DFT results

1. tetragonal Rb2CuCl4·2H2O in P42/mnm, #136: r2SCAN meta-GGA saturation magnetisation μ_0M_s 0.050 T
2. triclinic Li2Mn3SbO8 in P-1, #2: r²SCAN+U saturation magnetisation μ_0M_s 0.30 T
3. monoclinic CuN4H12I4 in C2/m, #12: r²SCAN+rVV10 saturation magnetisation μ_0M_s 0.037 T
4. orthorhombic Eu4PdPt3 in Pmm2, #25: r2SCAN meta-GGA saturation magnetisation μ_0M_s 1.65 T, spin polarization at EF 88 %
5. hexagonal Ni2TaAl in P63/mmc, #194: r2SCAN meta-GGA saturation magnetisation μ_0M_s 0.039 T, spin polarization at EF 40 %
6. W3Fe3N in Fd-3m: r2SCAN meta-GGA saturation magnetisation μ_0M_s 1.09 T, spin polarization at EF 1 % [observed: saturation moment per atom 0.326 μB (eta-6 carbide type, polycrystal, 5 K, SQUID magnetometry)]
7. cubic MnFeCoAl in F-43m, #216: r2SCAN meta-GGA saturation magnetisation μ_0M_s 0.73 T, spin polarization at EF 90 % [observed: saturation moment per atom 0.775 μB (5 K, SQUID magnetometry)]
8. monoclinic Sr2EuRhO6 in P21/c, #14: r2SCAN meta-GGA saturation magnetisation μ_0M_s 0.34 T, spin polarization at EF 100 %
9. cubic TaMnCo4 in F-43m, #216: r2SCAN meta-GGA saturation magnetisation μ_0M_s 1.47 T, spin polarization at EF -38 %
10. rhombohedral Zr2Mn3Ni in R-3m, #166: r2SCAN meta-GGA saturation magnetisation μ_0M_s 0.90 T, spin polarization at EF -14 %
11. orthorhombic Y6SnSe4 in Cmcm, #63: r²SCAN+rVV10 saturation magnetisation μ_0M_s 0.038 T, spin polarization at EF -11 %
12. triclinic Ni5Pt7 in P-1, #2: r2SCAN meta-GGA saturation magnetisation μ_0M_s 0.51 T, spin polarization at EF -56 %
13. TTB-type K2CeNb5O15: r²SCAN+U saturation magnetisation μ_0M_s 0.037 T
14. orthorhombic Th2Au3Ga in Pmm2, #25: r2SCAN meta-GGA saturation magnetisation μ_0M_s 0.041 T, spin polarization at EF 3 %
15. Ce2PuO4Te in P4/mmm: r²SCAN+U saturation magnetisation μ_0M_s 0.48 T, spin polarization at EF 100 %
16. TlAgMoCl6 in P21: r²SCAN+U+rVV10 saturation magnetisation μ_0M_s 0.10 T
17. trigonal EuMg5Bi2Sb2 in P-3m1, #164: r²SCAN+rVV10 saturation magnetisation μ_0M_s 0.29 T, spin polarization at EF 94 %
18. Ag3PdBr2Cl6 in C2/m: r2SCAN meta-GGA saturation magnetisation μ_0M_s 0.015 T, spin polarization at EF -24 %
19. rhombohedral Zr2MnFe3 in R-3m, #166: r2SCAN meta-GGA saturation magnetisation μ_0M_s 0.91 T, spin polarization at EF 14 %
20. monoclinic Rb3U2TiTe6 in C2/m, #12: r²SCAN+rVV10 saturation magnetisation μ_0M_s 0.19 T, spin polarization at EF 100 %
21. tetragonal CaY2Mg in P4mm, #99: r2SCAN meta-GGA saturation magnetisation μ_0M_s 0.11 T, spin polarization at EF -23 %
22. monoclinic Rb3La2CeO6 in C2/m, #12: r²SCAN+U saturation magnetisation μ_0M_s 0.050 T
23. orthorhombic Na2SrWF8 in Pmmm, #47: r²SCAN+U saturation magnetisation μ_0M_s 0.15 T
24. rhombohedral AgNpCl6 in R-3, #148: r²SCAN+rVV10 saturation magnetisation μ_0M_s 0.11 T
25. Ni3Cu in Pmmm: r2SCAN meta-GGA saturation magnetisation μ_0M_s 0.52 T, spin polarization at EF -71 %
26. tetragonal MnPdPt2 in P4/mmm, #123: r2SCAN meta-GGA saturation magnetisation μ_0M_s 0.93 T, spin polarization at EF 1 %
27. monoclinic Fe3PdP8 in P2/m, #10: r2SCAN meta-GGA saturation magnetisation μ_0M_s 0.072 T, spin polarization at EF 50 %
28. triclinic Li2CrV(P2O7)2 in P1, #1: r²SCAN+U saturation magnetisation μ_0M_s 0.23 T
29. monoclinic FeNiPt in Cc, #9: r2SCAN meta-GGA saturation magnetisation μ_0M_s 1.26 T, spin polarization at EF -57 %
30. orthorhombic EuTa6O16 in Amm2, #38: r2SCAN meta-GGA saturation magnetisation μ_0M_s 0.27 T, spin polarization at EF 67 %
31. cubic K4ZnPu3O12 in Im-3m, #229: r2SCAN meta-GGA saturation magnetisation μ_0M_s 0.24 T
32. rhombohedral CaHf3TiSe8 in R-3m, #166: r²SCAN+rVV10 saturation magnetisation μ_0M_s 0.009 T, spin polarization at EF -1 %